We ran r2SCAN meta-GGA on La₂Mn₂O₇ (Cmc2₁) and found that its magnetic moment per atom is 0.55 μB/atom. We ran PBEsol+U on MgTiO₃ (R3m) and found that its minimum optical phonon frequency ω_min at the Γ point (imaginary modes negative) is -96.97 cm⁻¹. We ran rev-vdW-DF2 on ordered Zr₀.₅Hf₀.₅O₂ (Cmmm) (at the lattice parameters of ZrGeO₄) and found that its theoretical band gap Eg is 4.03 eV. We ran rigid-ion Morse (force field) on cubic BaZrO3 (Pm-3m) (-1.6% uniaxial strain along [110]) and found that its atomic volume is 14.7 Å^3/atom. In experiments on unstrained BaZrO3 (Pm-3m), the volume is 14.73 Å³/atom (diffraction). We ran PET-OMat-S (machine-learned potential) on LiNd₂AgAs₄ (P-4m2) (remark: without LO-TO splitting) and found that its highest phonon wavenumber at q = 0 (without LO–TO splitting) is 344 cm⁻¹. We ran r2SCAN meta-GGA on Ca4BiAs (I4mm) (remark: doubtful: the gap is so narrow that the bands may be crossed or inverted) and found that its theoretical minimum direct band gap is 0.166 eV. When a sheet of CdBrI (isotropic in-plane strain of +0.8%) is calculated with DFT (PBEsol), the mean nearest-neighbour (NN) spacing is 2.861 angstrom, the thickness excluding van der Waals radii is 3.224 angstrom, the minimum first-shell distance around I is 2.953 angstrom and the first-shell I bond distance (max.) is 2.953 angstrom. When Sn₂PO₄Cl (Ama2) ((001) biaxial strain, ε = +0.8%) is calculated with DFT (PBEsol), the a is 13.18 angstrom, the b-axis length is 8.963 angstrom, the c is 4.730 angstrom, the density is 4.372 g/cm^3, the mean nearest-neighbour (NN) spacing is 1.888 angstrom and the minimum first-shell distance around O is 1.539 angstrom. In experiments on Sn2PO4Cl (Ama2), a = 13.52, b = 8.673, c = 4.74 Å (diffraction, on the paper's own axes).